Simulation summary

[LDA] cubic Co₄NbTi [F4̄3m], biaxially strained by -1.5% in the (001) plane: net magnetic moment = 0.0 μB per atom
[SevenNet-0+D3(BJ) (machine-learned potential)] Ga2AsSb [Pmc21], +2% uniaxial strain along [100]: energy relative to the unstrained cell = 1.609 meV/atom, uniaxial stress, positive in tension = 0.993 GPa
[rev-vdW-DF2] AgCuSnBi [P3m1]: density of states within about 0.2 eV of the Fermi level = 0.410 states/eV per atom, mean Fermi velocity = 8.200 10⁵ m/s
[GGA-PBEsol] trigonal V₂Nb₃Ta₃N₈ [P3m1]: formation energy = -1.3 eV per atom
[SevenNet-l3i5 (machine-learned potential)] MgCu2-type Al₂Sr [Fd3̄m]: bulk modulus = 49 GPa
[GW (G0W0@PBE)] tetragonal PbCsBr₂Cl [P4/mmm], biaxially strained by -2% in the (110) plane: calculated smallest direct gap = 2.034 eV [measured: unstrained PbCsBr2Cl (alloy, Pnma): band gap 2.59 eV]
[GGA-PBEsol] orthorhombic ZrHfN₂ [Pmma]: density = 10.67 g/cm³, mean distance to the nearest neighbour = 2.263 Å
[GGA-PBE] cubic zinc monosulfide: lattice constant a = 5.452 Å, density = 3.995 g/cm³, mean distance to the nearest neighbour = 2.361 Å [measured: a = 5.42 Å (zinc blende, 300 K), density 4.08 g/cm³ (cubic)]